Experiment gives Bi2Cs (Fd-3m) a = 9.746 Å (C15). According to optB88-vdW, Laves phase Bi2Cs (Fd-3m) has an a-axis length of 9.760 Å.

In the lab, BAs (F-43m) shows a = 4.78 Å (zincblende, 298 K). At the optB88-vdW level, cubic BAs shows an a-axis length of 4.812 Å.

When Os2RbO6 (Fd-3m) is measured, a = 10.114 Å (β-pyrochlore). At the r2SCAN+rVV10 level, Os2RbO6 β-pyrochlore shows an a-axis length of 10.081 Å.

In the lab, BaMn2P2 (I4/mmm) shows a = 4.038, c = 13.065 Å (ThCr2Si2-type tetragonal, 300 K, powder XRD). At the r2SCAN0 level, tetragonal barium manganese phosphide BaMn2P2 (I4/mmm) shows an a-axis length of 4.122 Å and a unit-cell parameter c of 13.283 Å.

Experimentally, Fe2Se3O9 (P63/m) has a = 7.872, c = 7.326 Å (293 K, diffraction). According to r2SCAN+rVV10, hexagonal Fe2Se3O9 (P63/m) has an a-axis length of 7.804 Å and a unit-cell parameter c of 7.318 Å.

Experiment gives Na (Im-3m) a = 4.23 Å (bcc, near the 23 K bcc-hcp transformation). According to LAK, body-centered cubic Na has an a-axis length of 4.199 Å.

In experiments on NbIr (P4/mmm), a = 2.848, c = 3.863 Å (diffraction). At the PBE level, NbIr (P4/mmm) shows an a-axis length of 2.872 Å and a unit-cell parameter c of 3.893 Å.

In experiments on AgZr (P4/nmm), a = 3.47 Å (TiCu type (B11)). According to HSE06, B11 AgZr has an a-axis length of 3.465 Å and a unit-cell parameter c of 6.677 Å.

In the lab, Au (Fm-3m) shows a = 4.078 Å (fcc, 298 K). According to B3LYP, face-centered cubic Au has an a-axis length of 4.228 Å.

Measurements on GaFe3 (Fm-3m) find a = 5.812 Å. At the MS2 level, D03 GaFe3 shows an a-axis length of 5.703 Å.

Measurements on Mo3Sb7 (Im-3m) find a = 9.568 Å (polycrystal, diffraction). According to HSE06, cubic molybdenum antimonide Mo3Sb7 (Im-3m) has an a-axis length of 9.544 Å.

Experiment gives SnHf2C (P63/mmc) a = 3.32, c = 14.388 Å. According to vdW-DF3-opt2, SnHf2C MAX phase (P63/mmc) has an a-axis length of 3.328 Å and a unit-cell parameter c of 14.348 Å.

In the lab, EuZn2P2 (P-3m1) shows a = 4.085, c = 7.002 Å (trigonal anti-La2O3 (CaAl2Si2) type, single crystal, 213 K, single-crystal X-ray diffraction). According to revPBE+D3, trigonal europium zinc phosphide EuZn2P2 (P-3m1) has an a-axis length of 3.996 Å and a unit-cell parameter c of 6.703 Å.

Experiment gives ZrCl3 (P63/mcm) a = 6.384, c = 6.134 Å (β). At the rVV10 level, hexagonal zirconium chloride ZrCl3 (P63/mcm) shows an a-axis length of 6.313 Å and a unit-cell parameter c of 6.096 Å.

As measured, Cu3Sn (Cmcm) has a = 5.52, b = 47.79, c = 4.333 Å (293 K, diffraction, on the paper's own axes). At the HSEsol level, epsilon-Cu3Sn (Cmcm) shows an a-axis length of 5.325 Å, a b-axis lattice constant of 48.159 Å and a unit-cell parameter c of 4.312 Å.

At the revPBE level, hexagonal barium vanadium oxide BaV6O11 (P63/mmc) shows an a-axis length of 5.865 Å and a unit-cell parameter c of 13.430 Å.

Measurements on Pt2Ge (P-62m) find a = 6.68, c = 3.53 Å (Fe2P type). According to r2SCANh, Fe2P-type Pt2Ge has an a-axis length of 6.685 Å and a unit-cell parameter c of 3.561 Å.

In experiments on Ge (Fd-3m), a = 5.657 Å (diamond, 300 K). According to r2SCAN+rVV10, diamond-cubic Ge (Fd-3m) has an a-axis length of 5.653 Å.

In experiments on Pb3O4 (P42/mbc), a = 8.811, c = 6.563 Å (293 K, diffraction). At the HSE06+D3 level, tetragonal lead oxide Pb3O4 (P42/mbc) shows an a-axis length of 8.758 Å and a unit-cell parameter c of 6.548 Å.

According to B3LYP, orthorhombic AgVO8I2 (Pccn) (remark: it relaxed far from the starting structure) has an a-axis length of 10.803 Å, a b-axis lattice constant of 19.346 Å and a unit-cell parameter c of 14.336 Å.

Experimentally, Al3La (P63/mmc) has a = 6.667, c = 4.616 Å (hexagonal, precipitate in Ti alloy). At the PBE+D3 level, Ni3Sn-type Al3La shows an a-axis length of 6.592 Å and a unit-cell parameter c of 4.570 Å.

Measurements on LiIO3 (P63) find a = 5.481 Å. At the r2SCANh level, hexagonal LiIO3 (P63) shows an a-axis length of 5.464 Å and a unit-cell parameter c of 5.122 Å.

In experiments on Al2Hf (P63/mmc), a = 5.23, c = 8.651 Å (Zn2Mg type). According to PBEsol, C14 Al2Hf has an a-axis length of 5.213 Å and a unit-cell parameter c of 8.625 Å.

Experiment gives ScSi (Cmcm) a = 3.988, b = 9.882, c = 3.659 Å (powder, experimental cell quoted from ICSD 42946, on the paper's own axes). According to r2SCAN0, CrB-type ScSi (Cmcm) has an a-axis length of 3.984 Å, a b-axis lattice constant of 9.870 Å and a unit-cell parameter c of 3.645 Å.